Simulation summary

cinnabar-type HgSe (P3₁21) / PBEsol / calculated energy band gap 0.63 eV; vs lab value: HgSe (F-43m): band gap 0.0 eV (zero-gap material)
PbFCl (P6₃/mmc) / GLLB-SC / calculated energy band gap 5.69 eV; vs lab value: PbFCl (P4/nmm): optical gap 4.59 eV (single crystal, transmission edge)
MgCdTe₂(11-20) slab (P3m1), 9.1 Å thin film / HSE06@PBE / calculated energy band gap 2.81 eV
BN (P-6m2), freestanding sheet, 4-layer / HSE06@PBE / calculated energy band gap 5.64 eV; vs lab value: BN (P-6m2): optical gap 6.1 eV (film, 1 layer, 10 K, deep-UV reflectance and photoluminescence)
RuPtPd₄Bi₆ (R-3) / AM05 / calculated energy band gap 0.00 eV
Pb4SnS5 (C2/m) / PBE0 (remark: doubtful: the step to a band edge, which was taken from another method's bands, may not hold here) / calculated energy band gap 1.13 eV; vs lab value: Pb0.8Sn0.2S (alloy, Pnma): band gap 1.22 eV (295 K, diffuse reflectance)
BiNbS₂Se₂ (Pm), freestanding sheet, 1L / HSE06 (remark: doubtful: the step to a band edge, which was taken from another method's bands, may not hold here) / calculated energy band gap 0.71 eV
α-SnO, freestanding sheet, 2-layer / rev-vdW-DF2 / calculated energy band gap 1.22 eV; vs lab value: SnO (P4/nmm): optical gap 4.2 eV (nanostructure, 1 layer, electron energy-loss onset)
AlN (F-43m), (110) surface, 9.3 Å film / PBE / calculated energy band gap 2.56 eV; vs lab value: bulk AlN (zincblende, F-43m): band gap 5.4 eV (0 K)
CdZn4Se5 (I-4m2) / PBEsol+D3(BJ) / calculated energy band gap 1.08 eV; vs lab value: Cd0.2Zn0.8Se (alloy, zincblende, F-43m): band gap 2.37 eV (film, 300 K, spectroscopic ellipsometry)
MoCr₂Ge₆(001) slab (C222), 20.0 Å thin film / LDA (remark: doubtful) / calculated energy band gap 0.00 eV
In₃AlGaP₃As₂ (Cm) / PBE / calculated energy band gap 0.51 eV
CdHgZnSe3 (P3m1) / PBEsol / calculated energy band gap 0.00 eV
FePTe₃ (R-3), freestanding sheet, 2-layer / r²SCAN+rVV10 (remark: doubtful) / calculated energy band gap 0.00 eV
RuNiGe2 (P21), (100) surface, 4.8 Å film / r²SCAN+rVV10 / calculated energy band gap 0.00 eV
B₂AsSb (R3m) / PBE / calculated energy band gap 0.71 eV
InGaAlAs₃ (Cm) / revPBE / calculated energy band gap 0.81 eV
MgZn4O5 (I4/mmm), (110) surface, 8.5 Å film / r²SCAN / calculated energy band gap 1.70 eV; vs lab value: Mg0.2Zn0.8O (wurtzite, P63mc): band gap 3.58 eV (film, 300 K, UV-Vis transmittance and reflectance)
MgSiN₂(11-20) slab (P3m1), 7.7 Å thin film / PBEsol / calculated energy band gap 1.70 eV; vs lab value: bulk MgSiN2 (wurtzite-type superstructure, orthorhombic, Pna21): band gap 5.6 eV (powder, X-ray absorption and emission spectroscopy)
TiSiC₂ (R3m) / HSEsol / calculated energy band gap 2.04 eV
Na₂CdCl₄ (Pbam) / PBEsol / calculated energy band gap 3.63 eV
Ga₄AlSb₅ (R3m) / PBE+D3 / calculated energy band gap 0.31 eV; vs lab value: Al0.2Ga0.8Sb (alloy, F-43m): band gap 0.94 eV (300 K, cast ingot, p-type 8.6e17 to 2.8e18 cm-3, optical)
Pb₃Cd₂Se₅(010) slab (C2/m), 12.0 Å thin film / PBEsol / calculated energy band gap 0.82 eV
BiSbSeTe₂ (R3m), freestanding sheet, 3-layer / revPBE+D3(BJ) / calculated energy band gap 0.35 eV